- InGa3Al3As7 [Cm], lattice parameters set to InGa3Al3P7 values: PBEsol harmonic average of the effective mass of holes over crystal directions 0.208 mₑ
- AuBS2 [I-42d]: PET-OMAD-S (machine-learned potential) (remark: without LO-TO splitting) maximum zone-center phonon frequency (no LO-TO splitting) 619 1/cm
- wurtzite zinc monoselenide: PBEsol (remark: doubtful) average ε∞ 7.268, mean long-wavelength refractive index 2.696 [lab value: ZnSe (F-43m): electronic permittivity = 5.9, refractive index = 2.66 (wavelength given as 500-600 nm)]
- Co4Al3Si [R3], +0.8% biaxial strain in the (0001) plane: PBEsol (remark: doubtful) atomic volume 12 Å^3/atom
- Ca4PVS8 [C2/m]: PBE net magnetization 0.0 μ_B/atom
- CsMgMnF6 [Imma]: r²SCAN net magnetization 0.0 μ_B/atom
- K2SnWF12 [Cmmm]: PBE0@PBE computed min. direct gap 5.484 eV
- GeSiO4 [Pmn2_1]: rigid-ion Morse (force field) atomic volume 9 Å^3/atom
- MgZnSe2 [P3m1]: MACE-MPA-0 (machine-learned potential) atomic volume 25 Å^3/atom
- 1T-vanadium(IV) sulfide: PBE D(E) averaged from about 0.2 eV below to about 0.2 eV above EF 0.475 states/eV per atom, Fermi-surface average of vF 3.222 10⁵ m/s, spin polarization near EF 1.65 %, largest atomic spin magnetic moment 0.835 μ_B
- Cd4Sb2O [I4/mmm]: PBE atomic volume 24 Å^3/atom
- fluorite cadmium difluoride: GW (G₀W₀@PBE) computed min. direct gap 6.347 eV [lab value: smallest direct gap = 8.7 eV]
- BaSrTi2O6 [Fm-3m]: PET-OMat-S (machine-learned potential) atomic volume 13 Å^3/atom
- rutile (titanium(IV) oxide), -2% strain applied along the [100] axis: HSEsol computed band gap 3.3 eV [lab value: unstrained TiO2 (rutile, P42/mnm): band gap = 2.9 eV (indirect)]
- Fe2CoNi [Imm2]: LDA net magnetization 1.7 μ_B/atom
- ZrSi3C4 [Pmm2], on the lattice of GeSi3C4: GFN1-xTB (tight binding) D(E) averaged from about 0.2 eV below to about 0.2 eV above EF 0.217 states/eV per atom
- pyrochlore Lu2Zr2O7: PW91 electron effective mass 0.57 mₑ
- Ni2MnGa [Fm-3m], under biaxial strain of -0.5% in the (001) plane: PBE computed band gap 0.0 eV [lab value: unstrained Ni2MnGa (phase not stated): band gap = 0 eV (metallic, no gap)]
- Pt3Cd3Sn2 [Pm]: PBEsol atomic volume 19 Å^3/atom
- PtNiGeSi [Pmc2_1], +1% strain applied along the [001] axis: PBEsol maximum first-shell bond length around platinum 2.880 Å, mean strain normal to the load axis -0.346 %
- Bi2FeAlO6 [R3]: vdW-DF-C09 largest atomic spin magnetic moment 3.917 μ_B
- HfZr2Nb2C2N3 [Imm2], +2.4% strain along [100], no Poisson relaxation: PBEsol ⟨dNN⟩ 2.237 Å, shortest C–neighbor distance in the first coordination shell 2.201 Å, maximum first-shell bond length around carbon 2.340 Å
- 8H-zinc monosulfide, (0001) in-plane biaxial strain of -4.5%, no out-of-plane cell relaxation: Stillinger-Weber (force field) energy difference ΔE with respect to the unstrained lattice 81.21 meV per atom, mean in-plane normal stress in the tension-positive convention -20.36 GPa
- WMoN2 [Imm2], +0.5% strain applied along the [010] axis: PBEsol maximum first-shell bond length around nitrogen 2.181 Å, mean strain normal to the load axis -0.140 %
- HfPtS2Se2 [Pm], [010], [100] shear strain component = +4.5%: PBE electron effective mass 0.50 mₑ
- ZrMoSe2Te2, 2D slab: PBE ΔEf -0.6 eV atom⁻¹
- SnSi4C5 [R3m], under 6 GPa pressure: PBE computed band gap 1.0 eV
- LiCoO2 [Fd-3m]: r²SCAN largest atomic spin magnetic moment 0.000 μ_B
- Ag2PbGeS4 [C2/m]: PBE D(E) averaged from about 0.2 eV below to about 0.2 eV above EF 0.317 states/eV per atom
- Sn4C3Ge [P3m1], +0.75% strain applied along the [0001] axis: rev-vdW-DF2 a 3.710 Å, lattice constant c 12.79 Å, theoretical density 6.357 g/cm^3, ⟨dNN⟩ 2.262 Å, shortest Ge–neighbor distance in the first coordination shell 2.557 Å, maximum first-shell bond length around germanium 2.690 Å
- Zn4SSe2Te [I-4]: PET-OMAD-S (machine-learned potential) ΔEf -0.6 eV atom⁻¹
- La2FeSiO6 [P4/mmm]: SCAN (remark: doubtful: it includes the strain energy of another functional's geometry) ΔEf -3.0 eV atom⁻¹